We ran r²SCAN on ordered Na0.5Li0.5CoO2 [R-3m] (m/n superlattice, m = 2, n = 2) and found that its volume is 8.6 Å³ per atom.
We ran vdW-DF-cx on SrCaNI [P-3m1] and found that its volume is 24.2 Å³ per atom.
When GaIn4P2As3 [I-4m2] is calculated with GFN1-xTB (tight binding), the volume is 26.3 Å³ per atom.
When In3AlN3P [P3m1] is calculated with MACE-MPA-0 (machine-learned potential), the volume is 16.6 Å³ per atom.
When In3GaO6 [R3] is calculated with HSE06, the volume is 11.8 Å³ per atom.
We ran rev-vdW-DF2 on moncheite (PtTe2) ((0001) biaxial strain, ε = -2.4%) and found that its volume is 26.0 Å³ per atom. As measured, unstrained PtTe2 (P-3m1) has a volume of 24.43 Å³/atom (diffraction).
We ran PBEsol on LaAuS3 [P21/m] and found that its volume is 24.3 Å³ per atom.
We ran PET-MAD-S 1.6 (machine-learned potential) on Fr6H2BrCl3 [Cm] ((100) biaxial strain, ε = -1.5%) and found that its volume is 39.9 Å³ per atom.
We ran PBEsol on MgScCu2 [Fm-3m] ((111) biaxial strain, ε = -1%) and found that its volume is 15.5 Å³ per atom.
When NiCu2Sn [P4/mmm] is calculated with vdW-DF-C09, the volume is 13.3 Å³ per atom. In the lab, NiCu2Sn (Fm-3m) shows a volume of 13.26 Å³/atom (diffraction).
We ran vdW-DF-cx on Zr2Se3Te [P3m1] and found that its volume is 25.6 Å³ per atom.
When SrN3I [P2_1/m] is calculated with r²SCAN, the volume is 20.7 Å³ per atom.
When La3As2S [P-3m1] is calculated with mBEEF, the volume is 28.1 Å³ per atom.
When CdGa4Sb4Se [R3m] is calculated with PBEsol, the volume is 28.5 Å³ per atom.
We ran GFN1-xTB (tight binding) on CTi2 [P-3m1] and found that its volume is 12.7 Å³ per atom.
When wolframite-type ScTaO4 is calculated with PBEsol, the volume is 11.5 Å³ per atom.